Q: What does r2SCAN give for Sc3BiAs [Pnma]?
A: The mass per unit volume is 6.01 g/cm3, the signed distance to the hull of all other phases (positive above) is 65 meV per atom, the cohesive energy of the solid is 4.43 eV/atom and the DOS at the Fermi level is 0.68 per eV per atom.

Task: estimate the HSE06 result for Ba3CdSi2 [P21/c].
Answer: theoretical energy gap 0.77 eV

Q: What does r2SCAN give for the (101) facet of NaNi2Ge2 [I-42m] (spin-restricted) (remark: perhaps lowered by a distortion)?
A: The surface energy γ is 0.94 J m⁻².

Task: estimate the the study of doping limits (r²SCAN+rVV10, against HSE06's band edges) result for CuGe2N3 [Cmc21].
Answer: p-type pinning level E_pin − E_VBM -0.16 eV, n-type pinning energy below the CBM 0.17 eV and larger of the n-type and p-type doping limits 0.17 eV

When YFeGe2O7 (P21/m) is measured, the volume is 12.26 Å³/atom (diffraction).
Task: estimate the r²SCAN+U result for YFeGe2O7 [C2/m].
Answer: mean atomic volume 12.4 A^3/atom

Task: estimate the DD-r²SCANH with spin-orbit coupling result for Li5CuO4 [C2/m].
Answer: lowest direct band-to-band transition energy minus band gap in DD-r2SCANH 0.46 eV

Q: What does r2SCAN give for Ti3TaC4 [R-3m]?
A: The mean atomic volume is 10.4 A^3/atom.

Experiment gives SnS (Pnma) a volume of 24.54 Å³/atom (diffraction).
Q: What does r²SCAN+rVV10 give for SnS [Ama2]?
A: The mean atomic volume is 24.4 A^3/atom.